{"compound": "NiLaBN(001) surface", "space_group": "P4/nmm", "system": "14.9 Å thick layer", "method": "PBE", "average nearest-neighbor distance ⟨d_NN⟩ [Å]": 1.914, "vertical distance between the film's topmost and bottommost nuclei [Å]": 12.65, "smallest interatomic separation [Å]": 1.442}
{"compound": "Ti2AgCu", "space_group": "P4mm", "system": "Sc substituting for Ti (next to 2 Ag, 4 Cu and 8 Ti), 1 in 16", "method": "PBEsol", "lattice constant a [Å]": 3.166, "lattice constant c [Å]": 6.093, "average distance from the impurity site to the 14 nearest atoms [Å]": 2.914, "relative change in mean atomic volume [%]": 1.061}
{"compound": "diamond (carbon)", "system": "(111) surface plane, 10.3 Å thick hydrogen-passivated film", "method": "HSE06@PBE", "calculated electronic band gap [eV]": 3.5, "expt.": "bulk C (diamond, Fd-3m): band gap 5.47 eV"}
{"compound": "WS2 (tungsten disulfide)", "system": "V(W)^× in a sheet, 36-atom supercell", "method": "HSE06", "electron affinity [eV]": 5.2}
{"compound": "InNb4C3", "space_group": "P63/mmc", "system": "Zr(Nb) (6-fold site), x_Zr = 12.5%", "method": "LDA", "electronic DOS in a window of about ±0.4 eV centered on the Fermi energy [states/eV per atom]": 0.265}
{"compound": "CuO (cupric oxide)", "space_group": "P63mc", "system": "(10-10) surface plane, 5.4 Å thick layer", "method": "LDA", "average nearest-neighbor distance ⟨d_NN⟩ [Å]": 1.804, "vertical distance between the film's topmost and bottommost nuclei [Å]": 3.695, "smallest interatomic separation [Å]": 1.801}
{"compound": "keatite (silica)", "system": "(001) surface plane, 4.6 Å thick layer", "method": "PBEsol", "surface formation energy [J m⁻²]": 1.5, "expt.": "SiO2 (amorphous): mean surface energy 0.259 J/m² (296 K, heat of solution)"}
{"compound": "3R-MoSSe", "space_group": "R3m", "method": "PBE+D3(BJ)", "volume per atom [Å³/atom]": 18}
{"compound": "Al3Ga4As7", "space_group": "Cm", "system": "V(Ga)^× (site 4 of 4), 42-atom supercell, elemental reference states", "method": "PBEsol", "ΔE_f [eV]": 3.4}
{"compound": "ordered Hg0.5Zn0.5F2", "system": "film, in (100) orientation,, approximately 10 Å in thickness, {110}-oriented with respect to the parent tetragonal axes", "method": "LDA", "calculated electronic band gap [eV]": 1.3}
{"compound": "Co3Fe(001) surface", "space_group": "C2/c", "system": "8.1 Å thick layer", "method": "AM05", "electronic DOS in a window of about ±0.2 eV centered on the Fermi energy [states/eV per atom]": 1.109, "spin polarization ratio near the Fermi energy [%]": -59.24, "largest local magnetic moment (spin contribution) [μB]": 2.704}
{"compound": "InGaSc2Al2N6", "space_group": "Cm", "method": "PBEsol", "enthalpy of formation [eV per atom]": -1.1}
{"compound": "GeP (germanium phosphide)", "space_group": "C2/m", "system": "isolated sheet, 2L", "method": "PBEsol", "electron affinity [eV]": 4.3}
{"compound": "PtSnSe4", "space_group": "P-3m1", "system": "Bi(Se) (next to 3 Sn), 1 out of 16", "method": "rSCAN", "electronic DOS in a window of about ±0.4 eV centered on the Fermi energy [states/eV per atom]": 0.249}
{"compound": "Si5C", "space_group": "I-4m2", "system": "N(C), 1 out of 5", "method": "PBEsol", "lattice constant a [Å]": 3.587, "lattice constant c [Å]": 15.23, "average distance from the impurity site to the 4 nearest atoms [Å]": 2.051, "relative change in mean atomic volume [%]": -0.180}
{"compound": "SnGe", "space_group": "Pmma", "system": "neutral Sn-on-Ge antisite, 32-atom cell, Ge-rich", "method": "PBEsol", "remark": "doubtful: it includes the strain energy of another functional's geometry", "ΔE_f [eV]": -0.1}
{"compound": "Zn4S3Se", "space_group": "Cm", "method": "HSE06@PBE", "calculated electronic band gap [eV]": 2.7}
{"compound": "Mg3SbBi", "space_group": "P3m1", "system": "Li(Mg) (next to 3 Bi and 3 Sb), biaxial ε_∥ = -0.8% on (0001), doping level 1/18", "method": "PBEsol", "lattice constant a [Å]": 4.566, "lattice constant c [Å]": 7.268, "average distance from the impurity site to the 6 nearest atoms [Å]": 3.100, "relative change in mean atomic volume [%]": -0.304}
{"compound": "RbFeMo2O8 (rubidium iron molybdate)", "space_group": "P-3m1", "system": "(10-10) surface plane, 14.6 Å thick layer", "method": "LDA", "surface formation energy [J m⁻²]": 1.8}
{"compound": "MnP-type platinum silicide", "system": "Al(Si), x_Al = 25%", "method": "PBE", "electronic DOS in a window of about ±0.4 eV centered on the Fermi energy [states/eV per atom]": 0.207}
{"compound": "ordered Cd0.5Zn0.5Te", "space_group": "P-4m2", "system": "In(Zn), 25% In-doped, under -2% (001) epitaxial strain", "method": "PBE+D3", "calculated largest E_g near the Fermi energy [eV]": 0.371, "calculated highest occupied to lowest unoccupied eigenvalue gap [eV]": 0.000}
{"compound": "AlInCdO4", "space_group": "R3m", "system": "V(Cd)^×, 28-atom supercell, elemental reference states", "method": "WC", "remark": "doubtful: it includes the strain energy of another functional's geometry", "ΔE_f [eV]": 4.9}
{"compound": "SnSiGe2", "space_group": "P3m1", "system": "(11-20) surface, 4.1 Å film, hydrogen-capped", "method": "PBE", "valence band maximum below the vacuum level [eV]": 5.4}
{"compound": "NiFeMn(11-20) surface", "space_group": "P3m1", "system": "6.1 Å thick layer", "method": "PBE", "remark": "doubtful", "WF [eV]": 4.5}
{"compound": "Ga2CO(11-20) surface", "space_group": "P3m1", "system": "8.3 Å thick layer", "method": "PBE", "surface formation energy [J m⁻²]": 1.0}
{"compound": "FeNiB", "space_group": "Amm2", "system": "Cu substituting for Ni (site 2 of 3), 1 in 8", "method": "PET-OMat-S (machine-learned potential)", "substitution energy [eV]": 0.7}
{"compound": "Si2CGe", "space_group": "R3m", "system": "(11-20) surface, 5.0 Å film", "method": "PBEsol", "WF [eV]": 4.9}
{"compound": "Hf3Zr2C5", "space_group": "R-3m", "system": "P substituting for C (next to 6 Zr), 20% P", "method": "LDA", "electronic DOS in a window of about ±0.4 eV centered on the Fermi energy [states/eV per atom]": 0.180}
{"compound": "CoB (cobalt monoboride)", "space_group": "Cmcm", "system": "(010) surface plane, 7.1 Å thick layer", "method": "PBEsol", "WF [eV]": 5.2}
{"compound": "KTaO3 (potassium tantalate)", "space_group": "Pm-3m", "system": "V(Ta)^×, 35-atom supercell, elemental reference states", "method": "PBEsol", "ΔE_f [eV]": 18.6}
{"compound": "ZnWO4 (zinc tungstate)", "space_group": "P2/c", "system": "V(O)^× (2-fold site), 24-atom supercell", "method": "PBEsol", "largest local magnetic moment (spin contribution) [μB]": 0.398}
{"compound": "KRb2AsF6", "space_group": "Fm-3m", "method": "PBEsol+D3(BJ)", "volume per atom [Å³/atom]": 18}